DFT-LDA predicts that an ordered GaP₀.₅Sb₀.₅(100) slab in Pmn2₁, no. 31 (film thickness 8.3 Å) has an ionization energy of 5.20 eV.

r²SCAN+D4 predicts that an Al₂InSb₃(100) slab in I4̄m2, no. 119 (film thickness 11.1 Å) has an ionization energy of 4.93 eV.

In the lab, TiO2 (P42/mnm) shows an ionisation energy of 7.36 eV (single crystal, (001) face, photoelectron spectroscopy). r²SCAN+rVV10 predicts that the (001) surface of TiO2(B) in C2/m (12.5 Å film) has an ionization energy of 7.26 eV.

DFT (PBE) predicts that a tetragonal O₂Zr(100) slab (film thickness 9.0 Å) has an ionization energy of 5.11 eV.

PBE+D3(BJ) predicts that a 2D slab of PtS₂Se₄Sn₂ in Cm, no. 8 (2-layer stack) (remark: doubtful) has an ionization energy of 5.64 eV.

As measured, AlN (P63mc) has an ionisation energy of 9.5 eV (air-exposed epitaxial film, unchanged after sputter and anneal, synchrotron ARUPS). DFT (PBE) predicts that a layered hexagonal AlN(101̄0) slab (film thickness 11.4 Å) has an ionization energy of 4.62 eV.

DFT-LDA gives an ordered Sn₀.₂₅Si₀.₂₅Ge₀.₅(112̄0) slab in R3m, no. 160 (H-terminated 6.3 Å slab) an ionization energy of 4.82 eV.

DFT (PBE) predicts that the (100) surface of In2Al3P4As in Imm2 (4.0 Å film) has an ionization energy of 5.93 eV.

r²SCAN+rVV10 predicts that a sheet of VOCl in Pmmn (2 layers) has an ionization energy of 5.60 eV.

In the lab, MoS2 (2H monolayer, P63/mmc) shows an ionisation energy of 6.02 eV (monolayer, UPS). HSE06@PBE gives a 2D slab of 3R-MoS₂ in R3m, no. 160 (3-layer stack) (remark: doubtful) an ionization energy of 5.55 eV.

r2SCAN meta-GGA gives an ordered Hf₀.₅Zr₀.₅O₂(110) slab in I4₁/a, no. 88 (film thickness 3.6 Å) an ionization energy of 6.42 eV.

DFT-LDA gives a beta-N₄Si₃(0001) slab (film thickness 4.3 Å) an ionization energy of 6.05 eV.